{"compound": "GaAl2PAs2", "space_group": "P3m1, #156", "method": "HSE06@PBE", "computed band gap Eg [eV]": 2.00}
{"compound": "W-Mo compound WMo3", "space_group": "Cmmm, #65", "method": "DFT-PBEsol", "remark": "without LO-TO splitting", "highest Γ-point phonon frequency [cm⁻¹]": 263}
{"compound": "perovskite-type rubidium niobate", "space_group": "Amm2, #38", "system": "uniaxial strain ∥ [001]: -1.2%", "method": "PET-OMat-S (machine-learned potential)", "atomic volume [Å³ per atom]": 14.5, "observed": "unstrained RbNbO3 (Amm2): volume = 13.63 Å³/atom (300 K, diffraction)"}
{"compound": "NbSSe", "space_group": "P3m1, #156", "system": "(0001) plane strained biaxially by +2.4%", "method": "PBE+D3(BJ)", "remark": "doubtful", "density of states within about 0.4 eV of the Fermi energy [states/eV per atom]": 0.725}
{"compound": "Ga4AsN3", "space_group": "P-43m, #215", "method": "DFT-PBEsol", "lowest optical phonon frequency at Γ (imaginary shown as negative) [cm⁻¹]": 128.2}
{"compound": "aluminium nitride (AlN)", "space_group": "P63/mmc, #194", "system": "NiAs-type starting geometry", "method": "PBE+D3(BJ)", "remark": "doubtful: it includes the strain energy of another functional's geometry", "enthalpy of formation [eV per atom]": -1.21, "observed": "AlN (hexagonal, P63mc): formation enthalpy = -318.2 kJ/mol"}
{"compound": "Pt3NiSe4", "space_group": "R3m", "method": "rev-vdW-DF2", "density of states within about 0.2 eV of the Fermi energy [states/eV per atom]": 0.558}
{"compound": "SiC7", "space_group": "P-43m, #215", "method": "HSE06@PBE", "computed band gap Eg [eV]": 3.74}
{"compound": "potassium trifluoroferrate(II) (KFeF3)", "space_group": "P4/mmm, #123", "system": "under an applied pressure of 1.5 GPa", "method": "DFT (r2SCAN)", "maximum spin magnetic moment on a single atom [μ_B]": 3.694, "observed": "KFeF3 (perovskite, Pm-3m) at ambient pressure: ordered moment = 4.4 μB (for Fe, neutron diffraction)"}
{"compound": "tin antimonide (Sn5Sb)", "space_group": "Cm, #8", "system": "sheared by +2.25% between the [010] and [100] axes", "method": "PET-OMAD-S (machine-learned potential)", "energy relative to the unstrained structure [meV atom⁻¹]": 0.603, "shear stress [GPa]": 0.330}
{"compound": "manganese bismuth iodide (Mn2BiI)", "space_group": "P3m1, #156", "method": "DFT-PBE", "atomic volume [Å³ per atom]": 26.7}
{"compound": "Ti4Al2CN", "space_group": "P-3m1, #164", "system": "(0001) plane strained biaxially by -1.5%, remaining dimensions unchanged", "method": "DFT-PBE", "density of states within about 0.2 eV of the Fermi energy [states/eV per atom]": 0.441, "energy relative to the unstrained structure [meV atom⁻¹]": 7.102, "mean in-plane stress (negative in compression) [GPa]": -5.687}
{"compound": "Ga4Al2P3As3", "space_group": "P3m1, #156", "system": "same cell size and shape as In4Al2P3As3", "method": "SevenNet-l3i5 (machine-learned potential)", "stiffness matrix element C44 [GPa]": 31.00, "Poisson's ratio (Hill)": 0.106, "vL (polycrystal) [km/s]": 4.663, "transverse acoustic velocity vT in polycrystalline form [km/s]": 3.096, "Debye temperature from elastic constants [K]": 340.1}
{"compound": "Co-Au-Al compound CoAuAl6", "space_group": "P-6m2, #187", "method": "DFT-PBEsol", "atomic volume [Å³ per atom]": 15.7}
{"compound": "wurtzite zinc telluride", "space_group": "P63mc, #186", "system": "under an applied pressure of 4 GPa", "method": "GW (G0W0 from PBE)", "computed minimum vertical band gap [eV]": 2.508, "observed": "ZnTe (P63mc): band gap = 2.3 eV (nanostructure, micro-photoluminescence of single nanowires at room temperature)"}
{"compound": "Ni-Al compound Ni3Al4", "space_group": "R-3m, #166", "method": "DFT-PBEsol", "density of states within about 0.2 eV of the Fermi energy [states/eV per atom]": 0.570}